As measured, SnZnO3 (R-3) has a = 5.284, c = 14.091 Å (powder, X-ray diffraction). Calculations on ilmenite-type SnZnO3 in R-3, #148 with PBE yield a lattice constant a of 5.378 Å, a lattice constant c of 14.29 Å, a density of 6.458 g/cm³, a mean distance to the nearest neighbour of 2.058 Å and a mean distance from Zn to its 3 nearest neighbours of 2.055 Å.
Calculations on a neutral gold vacancy defect (next to 2 Ag and 10 Au) in Au7Ag in Fm-3m, #225 (32 atoms per supercell) with r2SCAN yield a density of states within about 0.4 eV of the Fermi level of 0.257 states/eV per atom.
When SiO2 (amorphous) is measured, the mean surface energy is 0.259 J/m² (296 K, surface in air, HF solution calorimetry). Calculations on the (110) surface of orthorhombic tridymite (SiO2) in C2221 (13.2 Å film) with revPBE (remark: doubtful: it includes the strain energy of another functional's geometry) yield a surface energy of 1.64 J/m2.
Calculations on the (11-20) surface of θ-TaN in P-6m2 (8.8 Å film) with PBE yield a density of states within about 0.2 eV of the Fermi level of 0.500 states/eV per atom.
With r2SCAN, we obtain for substitutional nitrogen on the oxygen site (site 1 of 3) in HfGe3O8 in Cmmm, #65 (12.5% N doping) (remark: doubtful) a largest spin moment on one atom of 0.651 μB.
Calculations on Zn2Be2Se3Te in Pmm2, #25 with r2SCAN+D3(BJ) yield a formation energy of -0.74 eV/atom.
With HSE06@PBE, we obtain for ordered Sn0.5Ge0.5Se in Pmc21, #26 a computed band gap of 1.15 eV.
Calculations on substitutional nitrogen on the oxygen site (next to 2 Ge and 1 Sn) in SnZrGeSiO8 in Pm, #6 (12.5% N doping) with HSE06@PBE yield a computed widest gap near the Fermi level of 2.742 eV, a computed gap between filled and empty levels of 2.742 eV, a net spin moment of the cell of 1 μB and a largest spin moment on one atom of 0.309 μB.
Calculations on NbAsO5 in P4/nmm, #129 with LDA yield a volume of 12.6 Å³/atom.
With MACE-MPA-0+D3(BJ) (machine-learned potential), we obtain for a neutral zirconium vacancy defect in TiZr2HfO8 in I-42m, #121 (24-site supercell, all Δμ = 0 relative to the elemental phases) a formation energy of 15.86 eV.
Calculations on the (100) surface of SnSiO4 in Pmn21 (4.4 Å film) with PBEsol yield a mean distance to the nearest neighbour of 1.738 Å, a distance between the film's outermost nuclei of 4.623 Å and a shortest distance between two atoms of 1.550 Å.
With HSE06, we obtain for substitutional silver on the cadmium site (site 1 of 2) in ZnCdMgO3 in Cm, #8 (16.7% Ag doping) (remark: doubtful) a computed widest gap near the Fermi level of 1.247 eV.
Calculations on MoSSe in P3m1, #156 with GFN1-xTB (tight binding) (remark: doubtful: it relaxed to a cell whose proportions differ from the given one's by over 8%) yield a computed gap between filled and empty levels of 0.123 eV.
Calculations on ordered In0.5Al0.5Te in P-6m2, #187 with PBE+D3(BJ) yield a mean electron effective mass of 0.47 m_e.
With PET-OMat-S+D3(BJ) (machine-learned potential), we obtain for an isolated sheet of rhombohedral As (3-layer) a cleavage energy of 0.83 J/m2.
Calculations on Sn2Ge2SeS2Te in Pm, #6 with rev-vdW-DF2 yield an energy of mixing from Sn2Ge2Se3Te and Sn2Ge2S3Te in the Pm structure of 1.370 meV/atom and a hole mass (harmonic mean over directions) of 0.642 m_e.